defect chalcopyrite mercury gallium selenide (I$\bar{4}$, no. 82); r²SCAN+rVV10; mean atomic volume 26 Å³ per atom
LiMnSnS$_{4}$ (P4$_{1}$22, no. 91); r2SCAN meta-GGA; mean atomic volume 20 Å³ per atom
Ca$_{2}$ZnN$_{2}$ (I4/mmm, no. 139), start: r²SCAN; G0W0@r²SCAN; lowest direct QP gap from one-shot GW starting from r2SCAN 2.30 eV; smallest vertical gap minus band gap by single-shot GW on r2SCAN orbitals 0.40 eV; vs experiment: smallest direct gap = 1.9 eV (crystalline Ca2ZnN2, powder)
Zn$_{2}$Ni$_{3}$RuO$_{8}$ (R$\bar{3}$m, no. 166); r2SCAN meta-GGA; mean atomic volume 10 Å³ per atom
K$_{2}$CoF$_{6}$ (Fm$\bar{3}$m, no. 225); HSE06 hybrid DFT; magnetic moment per atom 0.0 μ_B/atom
Sc$_{2}$SnF$_{8}$ (Immm, no. 71); r²SCAN+rVV10; ρ 3.56 g/cc; formation energy ΔE$_{cp}$ relative to the most competing phases 7 meV per atom; atomization energy per atom 5.50 eV/atom
Sr$_{2}$LaF$_{7}$ (P3m1, no. 156); HSE06 hybrid DFT; magnetic moment per atom 0.0 μ_B/atom
Cs2GaH3 (P63mc); HSEsol; mean atomic volume 25 Å³ per atom